Within DFT-r2SCAN, CaLaZnAl (F-43m, cubic) is found to have a L* of 84, an a* (CIELAB colour) of -4, a CIELAB b* (+ yellow, − blue) of -4 and a C*ab of 5. Within r2SCAN+rVV10, Cs4IBr3 (Cmmm) is found to have a mean Bader atomic volume of cesium of 41.4 Å3, a mean Bader atomic volume of iodine of 61.3 Å3 and a mean Bader atomic volume of bromine of 49.5 Å3. Within DFT-r2SCAN, Ca₂Rh₃CuAs₄ (P-4m2, tetragonal) is found to have an elastic tensor component C11 of 145 GPa, an elastic tensor component C12 of 84.4 GPa, an elastic tensor component C13 of 105 GPa, an elastic tensor component C33 of 154 GPa, an elastic tensor component C44 of 30.0 GPa and an elastic tensor component C66 of 15.5 GPa. Nb₂WZn (P4/mmm, tetragonal) was studied in DFT-r2SCAN, where its elastic tensor component C11 equals 321 GPa, its elastic tensor component C12 equals 148 GPa, its elastic tensor component C13 equals 138 GPa, its elastic tensor component C33 equals 253 GPa, its elastic tensor component C44 equals 86.0 GPa and its elastic tensor component C66 equals 96.7 GPa. Within DFT-r2SCAN, BiGa2S4 (P4/nnc) is found to have a per-atom electron population of the occupied Bi(6s) states of 1.9, a DOS-weighted average of E − E_VBM over occupied Bi 6s states of -9.51 eV, a per-atom electron population of the occupied Bi(6p) states of 2.4, a per-atom electron population of the occupied Ga(4s) states of 0.9, a DOS-weighted average of E − E_VBM over occupied Ga 4s states of -7.10 eV and a per-atom electron population of the occupied Ga(4p) states of 1.6. Within DFT-r2SCAN, Sc₃IrGa₃Si₂ (P-62m, hexagonal) is found to have a ΔHf of -0.83 eV/atom. Within r2SCAN shifted to the HSE06 gap, AgTeO₃ (P2₁/m, monoclinic) is found to have an energy at which direct absorption first reaches 1 per micrometre of 3.01 eV, a calculated absorption onset relative to the band gap of 0.32 eV, an energy at which direct absorption first reaches 10 per micrometre of 3.49 eV, a linear absorption coefficient (direct transitions, 589 nm) of 0.00 per μm and a η_max of an ideal 0.5 μm thick solar cell (direct transitions only) of 4.4 %. Within DFT-r2SCAN, Pd8GeSb2 (Immm) is found to have an ε1 at 633 nm of -6.7 and an optical dielectric constant (imaginary part, 633 nm) of 19. Within DFT-HSE06, CsHICl (Pm, monoclinic) is found to have a calculated minimum direct energy gap of 4.99 eV, a calculated band gap with SOC of 4.72 eV and a calculated smallest same-k valence-to-conduction gap with SOC of 4.72 eV. Tl₉YSe₆ (I4/m, tetragonal) was studied in r2SCAN+rVV10, where its Y–Se nearest-neighbor distance equals 2.87 Å and its Tl–Se nearest-neighbor distance equals 3.00 Å. Within DFT-r2SCAN, FeRuRhGe (F-43m, cubic) is found to have a per-atom electron population of the occupied Fe(3d) states of 6.5, a centroid of the occupied Fe 3d PDOS (EF = 0) of -4.23 eV, a per-atom electron population of the occupied Ru(4d) states of 7.6, a centroid of the occupied Ru 4d PDOS (EF = 0) of -3.16 eV, a per-atom electron population of the occupied Rh(4d) states of 8.4 and a centroid of the occupied Rh 4d PDOS (EF = 0) of -3.69 eV. KHgF₃ (Pm-3m, cubic) was studied in DFT-r2SCAN, where its cell volume per atom equals 18.4 Å³/atom. Experiment gives KHgF3 (Cmmm) a volume of 17.15 Å³/atom (diffraction). AuZnIn₂ (Amm2, orthorhombic) was studied in DFT-r2SCAN, where its cell volume per atom equals 20.8 Å³/atom. Within DFT-r2SCAN, Zn₂PtO₄ (P4₃22, tetragonal) is found to have a shear modulus of elasticity of 59.3 GPa, a Young's modulus of elasticity of 160 GPa, a ν of 0.35, a ρ of 8.31 g/cm^3, an incompressibility K of 179 GPa and an A^U of 0.12. Within DFT-r2SCAN, VIrGa (P-62m, hexagonal) (remark: With all its spins parallel, the crystal lies 22 meV per spin above this order in r2SCAN, which is far less than in the model. So its spins don't follow the model, and none of these values can be relied on) is found to have a paramagnetic Curie temperature θp of -363 K. Within DFT-r2SCAN, SrMnZrN3 (P21/m) is found to have a hole eff. mass (b direction) of 0.41 m₀, an effective mass of holes in the [101] direction of 1.2 m₀ and a m*h (6° off [10−1]) of 33 m₀.